Formula & Symmetry & Case & lab value & Theory & Remark & Result \\
\hline
monoclinic NiSnNb$_2$O$_8$ & C2/m, No. 12 & -0.5% isotropic strain within the (001) plane & - & PBE & doubtful & mean electron mass 5.55 m_e \\
tetragonal SnSeN$_2$S & I$\bar{4}$m2, No. 119 & uniaxial strain ε = +2% along [110] & - & PET-MAD-S 1.6 (machine-learned potential) & - & volume 16 Å³/atom \\
ZnGa$_2$Se$_4$ & - & 2D form, at the lattice parameters of ZnGa$_2$S$_4$ & - & PBEsol & - & mean distance to the nearest neighbour 2.377 Å; height between the outermost atoms 9.791 Å; mean distance from the Se site to its first shell of neighbours 2.451 Å \\
rock-salt CrN & Fm-3m & - & formation enthalpy -120 kJ/mol, or -0.622 eV/atom & PBE & not the ground state & energy of formation -0.3 eV/atom \\
trigonal PbCd$_2$Te$_3$ & P3m1, No. 156 & - & - & LAK & - & volume 41 Å³/atom \\
HfWO5 & Cc & - & - & PBE & - & energy of formation -2.7 eV/atom \\
TiVS4 & P-3m1 & -0.8% biaxial strain in the (0001) plane & - & PBE+D3(BJ) & - & density of states within about 0.2 eV of the Fermi level 0.433 states/eV per atom; spin polarisation near the Fermi level 6.38 %; largest spin moment on one atom 0.561 μB; energy relative to the unstrained cell 1.161 meV/atom; mean in-plane stress, positive in tension -1.216 GPa \\
LaGeSi & I-4m2 & - & - & PBE & - & energy of formation -0.7 eV/atom \\
rhombohedral InAlO$_3$ & R32, No. 155 & - & - & SevenNet-0 (machine-learned potential) & - & bulk modulus 180 GPa \\
Y$_2$Hf$_2$O$_7$ pyrochlore & - & uniaxial strain ε = -1% along [001] & - & r²SCAN & - & energy relative to the unstrained cell 1.175 meV/atom; uniaxial stress, positive in tension -2.760 GPa \\
monoclinic NiInSn & Cm, No. 8 & - & - & LDA & - & mean distance from the Ni site to its 8 nearest neighbours 2.633 Å \\
orthorhombic Cu$_2$MnO$_4$ & Imma, No. 74 & - & - & PBE+U & - & lattice constant a 5.643 Å; lattice constant b 11.77 Å; lattice constant c 5.290 Å \\
full-Heusler LiRhGa$_2$ & - & - & - & LDA & - & energy of formation -0.6 eV/atom \\
rhombohedral LaBiFe$_2$O$_6$ & R3, No. 146 & - & - & HSE06 & - & largest spin moment on one atom 4.043 μB \\
W$_2$MoS$_6$ & - & 2D form & - & PBEsol & - & electron affinity 4.0 eV \\
tetragonal B$_2$S$_2$Te & I4$_1$md, No. 109 & - & - & PBE & - & computed band gap 1.8 eV \\
alpha-Al$_2$O$_3$ & R$\bar{3}$c, No. 167 & - & volume 8.50 Å³/atom (diffraction) & PBE+D3(BJ) & - & volume 9 Å³/atom \\
monoclinic CaV$_2$O$_6$ & C2/m, No. 12 & uniaxial strain ε = +1% along [001] & - & HSE06 & - & computed band gap 4.5 eV \\
Al2Zn2K & I4/mmm, no. 139 & - & - & PET-OMat-S (machine-learned potential) & doubtful: it relaxed to a cell whose proportions differ from the given one's by over 8% & elastic constant C44 3.31 GPa; Poisson's ratio (Hill average) 0.382 \\
tetragonal YNi$_2$B$_2$C & I4/mmm, No. 139 & - & - & vdW-DF-C09 & doubtful: it includes the strain energy of another functional's geometry & energy of formation -0.6 eV/atom \\
orthorhombic Tl$_2$Ga$_2$SeTe$_3$ & Fmm2, No. 42 & - & - & GW (G₀W₀@PBE) & doubtful: the k-points may have missed a band edge, or a crossing of bands & computed band gap 0.8 eV \\
trigonal MgCdZnO$_3$ & P3m1, No. 156 & - & - & PBE+D3 & - & computed smallest direct gap 0.573 eV \\
cubic K$_2$AgSbCl$_6$ & Fm$\bar{3}$m, No. 225 & under 1 GPa pressure & - & PET-OMat-S (machine-learned potential) & - & volume 30 Å³/atom \\
rhombohedral Ag$_2$TaNbO$_6$ & R3, No. 146 & +1.2% isotropic strain within the (0001) plane & - & PBE & - & computed smallest direct gap 1.891 eV \\
IrCo5 & Amm2 & -2% biaxial strain in the (100) plane & - & SevenNet-l3i5 (machine-learned potential) & - & energy relative to the unstrained cell 12.70 meV/atom; mean in-plane stress, positive in tension -9.164 GPa \\
LaTaN2O & Fmmm & +2% uniaxial strain along [010], other dimensions held & - & PBE & doubtful & hole mass (harmonic mean over directions) 2.183 m_e \\
tetragonal TaSbO$_5$ & I4mm, No. 107 & under 7.5 GPa pressure & - & PBE & doubtful & hole mass (harmonic mean over directions) 1.549 m_e \\
rhombohedral HfTi$_4$Nb$_2$N$_7$ & R3m, No. 160 & - & - & PBE & - & density of states within about 0.4 eV of the Fermi level 0.414 states/eV per atom \\
tetragonal BaFe$_2$As$_2$ & I4/mmm, No. 139 & - & - & r2SCAN+SOC & - & density of states within about 0.2 eV of the Fermi level 0.586 states/eV per atom \\
trigonal HfSSe & P3m1, No. 156 & - & - & PBE+D3(BJ) & without LO-TO splitting & top optical phonon 304 cm-1 \\
monoclinic ordered PbSi$_{0.5}$Ge$_{1.5}$ & Cm, No. 8 & uniaxial strain ε = +1.2% along [001] & - & PBEsol & - & lattice constant a 14.17 Å; lattice constant b 4.248 Å; lattice constant c 6.152 Å; density 6.569 g/cm³; mean distance to the nearest neighbour 2.527 Å; shortest distance from Ge to its first shell of neighbours 2.412 Å \\
tetragonal ZrO$_2$ & P4$_2$/nmc, No. 137 & +2% isotropic strain within the (001) plane & unstrained ZrO2 (tetragonal, P42/nmc): a = 5.11 Å (face-centred fluorite-type cell), density 6.1 g/cm³ (theoretical density) & PBE & - & lattice constant a 3.695 Å; lattice constant c 5.242 Å; density 5.718 g/cm³; mean distance to the nearest neighbour 2.099 Å; shortest distance from Zr to its first shell of neighbours 2.099 Å; longest distance from Zr to its first shell of neighbours 2.099 Å \\